DFT results

| formula | symmetry | system | observed | method | remark | result |
|---|---|---|---|---|---|---|
| CoZr6Se2 | P-62m | - | - | LDA | doubtful: the k-mesh, or the interpolation on it, may be too coarse | average DOS within approximately ±0.2 eV of the Fermi level 0.656 states/eV per atom |
| InFe2O | I4_1/amd | - | - | CHGNet 0.3.0 (machine-learned potential) | not the ground state | lowest ω_opt(Γ) (< 0 if imaginary) -185.1 cm-1 |
| NiCo | Pm-3m | - | NiCo (alloy, Fm-3m): saturation moment per atom 1.235 μB (magnetic induction) | r2SCAN+SOC | - | magnetic moment 1.28 Bohr magnetons per atom |
| C16H12N8Se2 | P-1 | external pressure of 1.5 GPa | - | LDA | doubtful | conduction-band effective mass 5.38 m_e |